Calculated properties

Within r²SCAN+rVV10, Na2MnO3 (C2/m) is found to have a computed Eg of 2.5 eV. InGaSeS2 (Cmc2_1) was studied in DD-r²SCANH with spin-orbit coupling, where its computed Eg equals 2.8 eV. ZrNi4As2 (P42/mnm) was studied in r²SCAN, where its computed Eg equals 0.0 eV. BiTeBr (P3m1) was studied in r²SCAN+D4, where its computed Eg equals 1.5 eV. In the lab, it shows a band gap of 0.47 eV (295 K, indirect, absorption edge). Within HSE, Li2VF4 (Imma) is found to have a computed Eg of 4.5 eV. AgIn3As2Te2 (Fmm2) was studied in r²SCANh, where its computed Eg equals 0.7 eV. Within HSE, double perovskite Gd2ZnTiO6 is found to have a computed Eg of 4.8 eV. Experiment gives Gd2ZnTiO6 (P21/c) a band gap of 3.8 eV (powder, diffuse reflectance). Within HSE, Cu2SnTeSe2 (Cmc2_1) is found to have a computed Eg of 0.5 eV. Within HSE, Zn8Te7Se (F-43m) is found to have a computed Eg of 1.9 eV. cubic spinel zinc gallate was studied in DD-r²SCANH with spin-orbit coupling, where its computed Eg equals 5.6 eV. Within GW (G0W0@r²SCAN), zinc-blende aluminum phosphide is found to have a computed Eg of 2.6 eV. In the lab, it shows a band gap of 2.42 eV (zincblende, 300 K, indirect). Within r²SCANh, CsSrSiO3(OH) (P2_1) is found to have a computed Eg of 4.8 eV. Within DD-r²SCANH with spin-orbit coupling, LiCd2InS4 (Cm) is found to have a computed Eg of 3.0 eV. Mg2CdS3 (Fdd2) was studied in G0W0 with spin-orbit coupling, where its computed Eg equals 4.3 eV. Within r²SCAN, BaZn (Pm-3m) is found to have a computed Eg of 0.0 eV. SrGaTaO5 (C2/c) was studied in r²SCAN, where its computed Eg equals 4.2 eV.